Crystal, Symmetry, System, lab value, Method, Remark, Result
rhombohedral Nb2LiNaO6, "R3, No. 146", -, -, DFT-PBEsol, -, E_form -2.6 eV per atom
Ni4MnCu3, I4/mmm, +1% biaxial strain in the (001) plane, -, MACE-MPA-0 (machine-learned potential), -, strain energy 1.178 meV per atom; avg. in-plane stress (+ = tension) 1.572 GPa
MgMn6Sn6, P6/mmm, no spin, -, DFT-PBEsol, doubtful: it includes the strain energy of another functional's geometry, total energy relative to the ferromagnetically initialized calculation 418.9 meV per Mn atom
rhombohedral NaLiSbNbS6, "R3, No. 146", -, -, DFT-PBE, -, average electron effective mass 0.34 m_0
monoclinic Sn2In, "P2, No. 3", -, -, DFT-PBEsol, -, average volume per atom 27 Å^3/atom
rhombohedral Al2AsP, "R3m, No. 160", ε_biax = +1% in the (11-20) plane, -, GFN1-xTB (tight binding), -, strain energy 1.768 meV per atom; avg. in-plane stress (+ = tension) 1.307 GPa
monoclinic Ca4GeN4, "P2_1/c, No. 14", -, -, DFT-PBEsol, doubtful, hole effective mass (harmonic mean over directions) 1.160 m_0
tetragonal Sn5MgO6, "P4mm, No. 99", ε_biax = +1.6% in the (001) plane, -, MS2, -, average electron effective mass 0.35 m_0
tetragonal Pd8Cr6Be15, "I-42m, No. 121", -, -, DFT-PBE, -, average volume per atom 11 Å^3/atom
trigonal HgCdSe2, "P3m1, No. 156", under uniaxial strain of +0.75% in the [1-100] direction, -, DFT-PBE, -, mean strain normal to the load axis -0.268 %
tetragonal ZnBaAsF, "P4/nmm, No. 129", -, -, revPBE, -, calculated smallest direct gap 0.334 eV
wurtzite SiGe, P63mc, -2.25% uniaxial strain along [1-100], "Si0.5Ge0.5 (diamond-type random alloy, Fd-3m): highest zone-centre phonon 490 cm⁻¹ (film, 300 K, Raman scattering)", DFT-PBEsol, "doubtful: the cells may be in different spin or electronic states, so their differences needn't come from the stated change; without LO-TO splitting", highest Γ-point phonon frequency 412 cm^-1